{"formula": "Ti4Mo3", "sg": "C2/m", "case": "(110) surface, 8.0 Å film", "xc": "r2SCAN", "calculated band gap [eV]": 0.00}
{"formula": "CsO3Br", "sg": "R3m", "case": "(11-20) surface, 12.9 Å film", "xc": "HISS+SOC", "calculated band gap [eV]": 6.74}
{"formula": "MnCo3Fe6Ni6", "sg": "I4mm", "xc": "HSE03", "calculated band gap [eV]": 0.00}
{"formula": "In2Ga2PSb3", "sg": "P3m1", "case": "(11-20) surface, 10.8 Å film", "xc": "HSE06", "calculated band gap [eV]": 1.36}
{"formula": "Na3AuO2", "sg": "P42/mnm", "case": "(100) surface, 4.8 Å film", "xc": "r²SCAN+D3(BJ)-ATM", "calculated band gap [eV]": 1.81}
{"formula": "HfNbIn", "sg": "I4mm", "xc": "OFR2", "calculated band gap [eV]": 0.00}
{"formula": "Ga5NP3As", "sg": "R3m", "case": "(11-20) face, 5.6 Å film", "xc": "HISS", "calculated band gap [eV]": 1.47}
{"formula": "CdZnTe2", "sg": "Pmc21", "case": "(010) face, 7.7 Å film", "xc": "GW (G₀W₀@r²SCAN)", "calculated band gap [eV]": 3.17}
{"formula": "Al2Si2O7", "case": "(010) film, about 12 Å thick (on the ordered crystal's own axes)", "xc": "HSEsol", "calculated band gap [eV]": 6.38}
{"formula": "Pd5Au2Zn2", "sg": "C2/m", "xc": "HISS", "calculated band gap [eV]": 0.00}
{"formula": "BaCuGa2", "sg": "Cmcm", "case": "(110) face, 7.8 Å film", "xc": "HSE12s", "calculated band gap [eV]": 0.00}
{"formula": "SrSn2Se3", "sg": "P-3m1", "case": "(10-10) surface, 7.4 Å film", "xc": "WC", "calculated band gap [eV]": 0.42}
{"formula": "Cs2PbCl2Br2", "sg": "I4/mmm", "case": "(100) surface, 5.6 Å film", "xc": "HISS", "calculated band gap [eV]": 4.73}
{"formula": "Nb8Rh", "sg": "I4/mmm", "xc": "PBEsol", "calculated band gap [eV]": 0.00}
{"formula": "KLi2Sb", "sg": "Pmmn", "xc": "HSE06", "calculated band gap [eV]": 1.47}
{"formula": "Ti7Fe6", "sg": "R-3m", "xc": "PBEsol", "calculated band gap [eV]": 0.00}
{"formula": "Sc2SbTe", "sg": "R3m", "case": "(11-20) face, 4.0 Å film", "xc": "rev-vdW-DF2", "calculated band gap [eV]": 0.00}
{"formula": "Ba2MgBi2", "sg": "Cmc21", "xc": "HSEsol", "calculated band gap [eV]": 0.87}
{"formula": "Y6GaAs2", "sg": "P-62m", "case": "(10-10) surface, 20.3 Å film", "xc": "HSE06", "calculated band gap [eV]": 0.00}
{"formula": "LuVO4 (lutetium orthovanadate)", "sg": "P2/c", "case": "(001) face, 7.6 Å film", "xc": "HISS", "calculated band gap [eV]": 4.67, "observed": "bulk LuVO4 (I41/amd): band gap 3.87 eV (luminescence excitation spectra)"}
{"formula": "Mn4Fe2PtNi3", "sg": "P4mm", "case": "(110) face, 6.0 Å film", "xc": "HISS", "calculated band gap [eV]": 0.00}
{"formula": "FeCoPd2Ni5", "sg": "Cm", "xc": "rMS-RPBEl", "calculated band gap [eV]": 0.00}
{"formula": "InHBr", "sg": "C2/m", "case": "(001) surface, 13.4 Å film", "xc": "HSE06", "calculated band gap [eV]": 2.93}
{"formula": "NbVC", "sg": "C2/m", "case": "(010) face, 7.5 Å film", "xc": "HSE06", "calculated band gap [eV]": 0.00}
{"formula": "RbVO3 (rubidium metavanadate)", "sg": "Pbcm", "case": "(010) face, 22.6 Å film", "xc": "HSE06", "calculated band gap [eV]": 4.39, "observed": "bulk RbVO3 (Pbcm): band gap 3.1 eV (powder, 295 K, diffuse reflectance)"}
{"formula": "Sc4IrCu2In", "sg": "R-3m", "case": "(11-20) surface, 7.0 Å film", "xc": "HSE06", "calculated band gap [eV]": 0.00}
{"formula": "perovskite calcium metaplumbate", "case": "(100) face, 11.8 Å film", "xc": "HSE06", "calculated band gap [eV]": 1.72}
{"formula": "β-tellurium monoiodide", "sg": "C2/m", "xc": "rVV10", "calculated band gap [eV]": 0.47, "observed": "band gap 0.78 eV (β, single crystal, thermal gap from conductivity, electrical conductivity vs temperature)"}
{"formula": "Pt5Zn4Ga", "sg": "P4/mmm", "case": "(110) surface, 8.0 Å film", "xc": "PBEsol", "calculated band gap [eV]": 0.00}
{"formula": "InGaAl2P4", "sg": "I-42m", "xc": "HSE06", "calculated band gap [eV]": 2.33}
{"formula": "ThAu2In", "sg": "Fm-3m", "case": "(110) surface, 5.0 Å film", "xc": "r2SCAN", "calculated band gap [eV]": 0.00}
{"formula": "Cd2SiGeP4", "sg": "I-4", "xc": "PBEsol", "calculated band gap [eV]": 1.23}